Computed values

Task: estimate the DFT-PBEsol result for Zr4TaC5 (I4/m).
Answer: mean atomic volume 12.3 A^3/atom

Experiment gives C6H15N3O7 (P21) at ambient pressure a volume of 8.83 Å³/atom (293 K, diffraction).
Task: estimate the r2SCAN+D3(BJ) result for C6H15N3O7 (P21) (at 1.5 GPa).
Answer: mean atomic volume 7.8 A^3/atom

Q: What does PET-OMat-S (machine-learned potential) give for RhPtNiGa (F-43m) (under biaxial strain of +1.5% in the (110) plane)?
A: The mean atomic volume is 13.9 A^3/atom.

Task: estimate the BEEF-vdW result for PbSi5Ge6 (P3m1) (at 1.5 GPa).
Answer: mean atomic volume 23.2 A^3/atom

Task: estimate the PET-OMAD-S+D3(BJ) (machine-learned potential) result for ScPS4 (scandium thiophosphate) (P-1) (under biaxial strain of -2.25% in the (001) plane).
Answer: mean atomic volume 19.3 A^3/atom

Q: What does MACE-MPA-0+D3(BJ) (machine-learned potential) give for XeF2 (xenon difluoride) (I4/mmm) (at 2 GPa)?
A: The mean atomic volume is 19.8 A^3/atom.

Q: What does DFT-PBEsol give for GaAl4P4As (R3m)?
A: The mean atomic volume is 20.9 A^3/atom.

Task: estimate the CHGNet 0.3.0 (machine-learned potential) result for K2Li2MoO4 (C2/m).
Answer: mean atomic volume 14.0 A^3/atom

Q: What does DFT-r2SCAN give for Y2Pt4ZnGa3 (P-4m2)?
A: The mean atomic volume is 18.2 A^3/atom.

Q: What does DFT-PBEsol give for NbRu4Co3 (Cmm2) (at 1.5 GPa)?
A: The mean atomic volume is 12.6 A^3/atom.

Task: estimate the DFT-PBEsol result for Y12AlSn3 (P4/mmm).
Answer: mean atomic volume 26.6 A^3/atom

Task: estimate the DFT-HSE06 result for BaLa2Nb2O9 (I4/mmm) (+0.5% uniaxial deformation along [100]).
Answer: mean atomic volume 14.2 A^3/atom

Q: What does vdW-DF2 give for Cs2SrZn2S4 (C2/m)?
A: The mean atomic volume is 30.3 A^3/atom.

Task: estimate the DFT-PBEsol result for PdCo2Pt5Ni2 (P2/m) (-1% uniaxial deformation along [100]).
Answer: mean atomic volume 13.3 A^3/atom

Task: estimate the DFT-r2SCAN result for BaSrY2O5 (P-1) (under biaxial strain of -0.75% in the (001) plane).
Answer: mean atomic volume 16.6 A^3/atom

Q: What does r2SCAN+rVV10 give for TaVSSe3 (P3m1)?
A: The mean atomic volume is 20.8 A^3/atom.

Task: estimate the PET-OMat-S (machine-learned potential) result for NiAg5In4 (C2/m) (under biaxial strain of +1.2% in the (001) plane).
Answer: mean atomic volume 21.6 A^3/atom

Q: What does PET-OMAD-S (machine-learned potential) give for Ga2InPAs2 (P3m1) (-1.5% biaxial strain in the (0001) plane)?
A: The mean atomic volume is 23.1 A^3/atom.

Task: estimate the DFT-PBEsol result for MgTaCo4Ga2 (P4/mmm).
Answer: mean atomic volume 12.4 A^3/atom

Q: What does DFT-PBEsol give for In3BN3P (Cm)?
A: The mean atomic volume is 14.9 A^3/atom.

Q: What does r2SCAN+D3(BJ)-ATM give for BaSr2AlO4F (I4/mcm) (-2.4% biaxial strain in the (110) plane)?
A: The mean atomic volume is 14.2 A^3/atom.

Q: What does DFT-PBEsol give for InGaNAs (Cm)?
A: The mean atomic volume is 18.6 A^3/atom.

Q: What does DFT-PBEsol give for MoGa (I41/amd)?
A: The mean atomic volume is 15.2 A^3/atom.

Q: What does PET-OMat-S (machine-learned potential) give for BaLa2Ir (R-3m)?
A: The mean atomic volume is 41.1 A^3/atom.

In experiments on C8H7BrO2 (P-1) at ambient pressure, the volume is 10.70 Å³/atom (173 K, diffraction).
Task: estimate the rVV10 result for C8H7BrO2 (P-1) (at 6 GPa).
Answer: mean atomic volume 8.4 A^3/atom

Q: What does MACE-MPA-0+D3(BJ) (machine-learned potential) give for Li3NbS2Se2 (Cc)?
A: The mean atomic volume is 27.4 A^3/atom.

Q: What does r2SCAN+rVV10 give for GeSe3 (P21/m) (under biaxial strain of -1.6% in the (001) plane)?
A: The mean atomic volume is 24.2 A^3/atom.

Task: estimate the PET-OMat-S (machine-learned potential) result for ordered AlP0.5Sb0.5 (I-42d) (-2.4% uniaxial deformation along [100]).
Answer: mean atomic volume 24.8 A^3/atom

Experimentally, Ta2O5 (Pmmm) has a volume of 12.73 Å³/atom (diffraction).
Task: estimate the CHGNet 0.3.0 (machine-learned potential) result for B-tantala.
Answer: mean atomic volume 12.5 A^3/atom

Task: estimate the PET-MAD-S 1.6 (machine-learned potential) result for Hf3GeN (Cmcm) (-0.8% biaxial strain in the (100) plane).
Answer: mean atomic volume 15.9 A^3/atom

Task: estimate the rVV10 result for NbW3Se7Te (P3m1).
Answer: mean atomic volume 22.3 A^3/atom

Task: estimate the MACE-MPA-0 (machine-learned potential) result for Nd2ScNO3 (I4mm).
Answer: mean atomic volume 14.3 A^3/atom